Computed values

DFT-PBEsol gives the (11-20) surface of AgCuGa2O4 (P-6m2) (d_slab = 7.5 Å) an IP of 4.76 eV.
DFT (r2SCAN) gives RuIr2NiSi8 (Cmmm) a V/N of 14.6 Å^3/atom.
PBE+U gives FeCoC2O6 (R-3) (remark: doubtful) an average DOS within approximately ±0.4 eV of the Fermi level of 0.075 states/eV per atom and a spin polarisation in the vicinity of the Fermi level of -100 %.
SevenNet-l3i5 (machine-learned potential) gives Sr3ZrNb2O9 (P-3m1) an enthalpy of formation of -2.89 eV per atom.
PBE0 gives ScGaAl2O6 (R3) a computed band gap of 7.23 eV.
DFT-PBE gives VMoN2 (P-3m1) a cell parameter a of 2.809 Å and a lattice parameter c of 5.484 Å.
DFT-PBEsol predicts that Nb2O5 (Pmmn) has a cell parameter a of 3.817 Å, a lattice constant b of 12.89 Å, a lattice parameter c of 3.944 Å, a crystallographic density Dx of 4.547 g/cc, an average nearest-neighbor distance ⟨dNN⟩ of 1.862 Å and a minimum nearest-neighbour distance of 1.791 Å. As measured, Nb2O5 (phase not stated) has a density of 4.55 g/cm³.
DFT-PBEsol gives rock salt cesium fluoride a cell parameter a of 5.948 Å, a crystallographic density Dx of 4.794 g/cc, an average nearest-neighbor distance ⟨dNN⟩ of 2.974 Å and a minimum nearest-neighbour distance of 2.974 Å. In the lab, it shows a = 6.014 Å (NaCl structure, 298 K) and a density of 4.5 g/cm³ (B1).
DFT (LDA) gives a sheet of rhombohedral Bi2Se3 (R-3m) (1 layer) a computed direct gap Eg,dir of 1.304 eV. Measurements on Bi2Se3 (tetradymite-type layered, R-3m) find an optical gap of 0.52 eV (few layers, film, 6 layers, optical absorption).
HSE06@PBE gives Al6As2PSb3 (P31m) a computed band gap of 0.94 eV.
TPSS predicts that a neutral cobalt monovacancy (next to 6 Co, 1 Ge and 6 Si) in Co4GeSi3 (R3) (vs. pure elements, 32 atoms/cell) (remark: doubtful: it includes the strain energy of another functional's geometry) has an E_form of 1.78 eV.
DFT (LDA) predicts that the (11-20) surface of SnC (tin carbide) (P3m1) (d_slab = 3.5 Å) has an IP of 4.40 eV.
SCAN gives a freestanding sheet of Sn2S3Se an IP of 6.58 eV.
DFT-PBE gives 3C-barium ruthenate (remark: doubtful) a net magnetic moment μ of 0.36 μ_B/atom. In the lab, it shows a saturation moment per atom of 0.16 μB (3C cubic perovskite).
PBE+D3 gives a neutral S vacancy (site 4 of 7) in Sn4S7Se (Pm) (24-atom cell, from the pure elements) an E_form of 1.54 eV.
DFT-PBEsol predicts that a neutral nitrogen monovacancy (next to 3 Al and 1 Ga) in ScGaAl2N4 (Pm) (vs. pure elements, 32 atoms/cell) has an E_form of 5.17 eV.
DFT (r2SCAN) predicts that a neutral tantalum monovacancy in TaSnS2 (P6_3/mmc) (32-atom simulation cell) (remark: doubtful: the k-mesh, or the interpolation on it, may be too coarse) has an average DOS within approximately ±0.4 eV of the Fermi level of 0.304 states/eV per atom.
LAK predicts that LiBiHf2O6 (R3) (remark: doubtful: it includes the strain energy of another functional's geometry) has an enthalpy of formation of -2.99 eV per atom.
WC predicts that a (10-10) slab of ZrN (zirconium nitride) (approx. thickness 11 Å, As instead of the outermost N) (remark: doubtful) has an average DOS within approximately ±0.2 eV of the Fermi level of 0.403 states/eV per atom.
DFT-PBEsol gives C40 vanadium disilicide (P6_422) a V/N of 12.5 Å^3/atom. When it is measured, the volume is 12.82 Å³/atom (diffraction).
DFT-PBE gives Pt2SiGe (Pmc2_1) (remark: doubtful: it includes the strain energy of another functional's geometry) an alloy formation enthalpy from the Pnma parent compounds PtSi and PtGe of 14.11 meV per atom.
revTPSS predicts that wurtzite CdSe (P63mc) has a computed band gap of 0.81 eV. Experiment gives CdSe (P63mc) a band gap of 1.7 eV (bulk).
DFT-PBE predicts that antimony incorporated on the ruthenium sublattice (site 1 of 3) in Ru3IrO8 (Pmmm) (sublattice concentration 1/6) has an average DOS within approximately ±0.4 eV of the Fermi level of 0.568 states/eV per atom.
DFT-PBE predicts that lead incorporated on the indium sublattice in In2Ga2As3Sb (Amm2) (Pb doping level: 12.5%) has a cell parameter a of 4.333 Å, a lattice constant b of 8.600 Å, a lattice parameter c of 12.29 Å, a ⟨dNN⟩ (dopant site, 4-fold coordination) of 2.831 Å and a relative change in volume per atom of 1.337 %.